Q: What does r2SCAN+rVV10 give for orthorhombic AuBrF (space group Ibam, #72)?
A: The decomposition energy ΔEd (compound minus competing phases) is 38 meV per atom.

Task: estimate the diffusion Monte Carlo on cohesion (with LDA's fixed nodes, against r2SCAN) result for tetragonal AlKSiO4 (space group I-4, #82).
Answer: cohesive energy correction ΔE_coh from diffusion quantum Monte Carlo -0.01 eV per atom

Task: estimate the DFT-PBE result for orthorhombic GaCuTa (space group Cmcm, #63).
Answer: E_f -0.20 eV per atom

Q: What does r2SCAN+rVV10 give for RbHgClF2 (space group C2/m)?
A: The ρ is 5.51 g/cm³, the decomposition energy ΔEd (compound minus competing phases) is 58 meV per atom and the atomisation energy per atom is 2.84 eV per atom.

Task: estimate the r2SCANh result for tetragonal MgLiP (space group P4/nmm, #129).
Answer: computed minimum direct band gap 2.58 eV and ρ 1.88 g/cm³

Q: What does RPBE against the same mixture give for monoclinic Sn3Hf7O20 (space group Pc, #7) (compare: mixture)?
A: The RPBE formation energy with respect to the mixture of competing phases is 13 meV per atom.

Task: estimate the DFT-HSE06 result for monoclinic Rb2Be3C4N8 (space group C2, #5).
Answer: computed minimum direct band gap 5.19 eV

Q: What does r2SCAN+U give for tetragonal Fe2RbF7 (space group P4/mmm, #123)?
A: The E_f is -2.75 eV per atom.

Q: What does DFT-r2SCAN give for trigonal BeCO3 (space group P3_121, #152)?
A: The magnetic moment is 0.00 μB/atom.

Experimentally, BiLa (Fm-3m) has a formation enthalpy of -53 kcal/mol (NaCl type).
Task: estimate the the RPA on formation and cohesion (on PBEsol's orbitals) result for rock-salt BiLa.
Answer: E_f (RPA) -1.16 eV per atom

Experiment gives TaB2 (P6/mmm) a density of 12.58 g/cm³ and a cohesive energy of 502.9 kcal/mol (derived from formation enthalpy at 298 K).
Task: estimate the DFT-r2SCAN result for hexagonal TaB2.
Answer: ρ 12.30 g/cm³, atomisation energy per atom 7.46 eV per atom and density of states at the Fermi level 0.31 per eV per atom

Task: estimate the G0W0@r2SCAN (with r2SCAN's spin-orbit coupling added) result for tetragonal SnCsF5 (space group P4/mmm, #123).
Answer: smallest direct bandgap in single-shot GW (G₀W₀) with spin–orbit effects 9.70 eV and lowest direct bandgap relative to the fundamental bandgap (one-shot GW with spin-orbit interaction) 0.00 eV

Task: estimate the r2SCAN+rVV10 result for orthorhombic GaCuLa (space group Pnma, #62).
Answer: computed band gap 0.00 eV

As measured, VF3 (R-3c) has a formation enthalpy of -1263 kJ/mol (quoted experimental enthalpy).
Task: estimate the r2SCAN+rVV10 result for VF3 (space group R-3c).
Answer: E_f -3.31 eV per atom

Experiment gives TaFePb2O6 (alloy, R3m) an ordered moment of 3.08 μB (for Fe, 10 K, neutron powder diffraction).
Task: estimate the r2SCAN+U result for orthorhombic TaFePb2O6 (space group Amm2, #38).
Answer: maximum atomic magnetic moment μ_max 3.88 μ_B, spontaneous magnetization 0.00 T and lowest energy among non-FM spin configurations, referenced to FM -251 meV per magnetic atom

Task: estimate the DFT-r2SCAN result for tetragonal BePt2LuSi (space group P4/nmm, #129).
Answer: E_f -0.99 eV per atom

Task: estimate the DFT-PBE result for tetragonal AuPtCr2 (space group I4/mmm, #139).
Answer: computed band gap 0.00 eV

Q: What does DFT-r2SCAN give for tetragonal Bi2Pb2Ba3O12 (space group P4/mmm, #123)?
A: The ρ is 7.78 g/cm³, the decomposition energy ΔEd (compound minus competing phases) is 80 meV per atom, the atomisation energy per atom is 4.30 eV per atom and the density of states at the Fermi level is 0.14 per eV per atom.

Task: estimate the DFT-PBE result for AuIrF8 (space group P-421m).
Answer: maximum atomic magnetic moment μ_max 1.12 μ_B, spontaneous magnetization 0.16 T, modulus of the electron spin polarization P(EF) 79 % and lowest energy among non-FM spin configurations, referenced to FM 0.0 meV per magnetic atom

Q: What does DFT-r2SCAN give for tetragonal Mn3SiN4 (space group I-4m2, #119)?
A: The cell volume per atom is 10.2 A^3/atom.

Q: What does DFT-r2SCAN give for hexagonal Cu3Na2KTe3 (space group P-6m2, #187)?
A: The clamped-ion dielectric permittivity ε(∞) is 7.20.

Q: What does DFT-r2SCAN give for rhombohedral CrCa3N3 (space group R-3, #148)?
A: The magnetic moment is 0.00 μB/atom.

Q: What does DFT-HSE06 give for K5Ag2Se2Cl3 (space group R-3m)?
A: The computed minimum direct band gap is 1.58 eV.

Task: estimate the DFT-PBE result for tetragonal PbIF7 (space group P-42_1m, #113).
Answer: cell volume per atom 19.6 A^3/atom

Q: What does r2SCAN+rVV10 give for monoclinic Ni6GeBi3S4 (space group Cm, #8)?
A: The cell volume per atom is 17.3 A^3/atom.

Measurements on As2S3 (P21/c) find a density of 3.43 g/cm³ (orpiment, 298 K). Measurements on As2S3 (phase not stated) find a cohesive energy of 3.32 eV per atom (heats of formation).
Q: What does r2SCAN+rVV10 give for orpiment (As2S3)?
A: The ρ is 3.46 g/cm³, the decomposition energy ΔEd (compound minus competing phases) is -27 meV per atom and the atomisation energy per atom is 3.24 eV per atom.

Q: What does DFT-r2SCAN give for trigonal Mo3TlO8 (space group P-3m1, #164)?
A: The computed band gap is 0.97 eV.

Q: What does DFT-r2SCAN give for orthorhombic Ni3Hf2Si4 (space group Cmce, #64)?
A: The magnetic moment is 0.00 μB/atom.

Task: estimate the DFT-r2SCAN result for orthorhombic TlCd4Rb (space group Cmcm, #63).
Answer: E_f -0.08 eV per atom

Q: What does DFT-r2SCAN give for cubic NbRb2Br6Cl (space group Fd-3m, #227) (spin polarization neglected)?
A: The G is 3 GPa and the elastic modulus (E) is 9 GPa.

Task: estimate the DFT-PBE result for rhombohedral Au4Ba5P5 (space group R-3m, #166) (spin polarization neglected).
Answer: cell volume per atom 27.5 A^3/atom

Q: What does DFT-HSE06 give for Ba2EuBiO6 (space group R-3)?
A: The E_f is -2.27 eV per atom.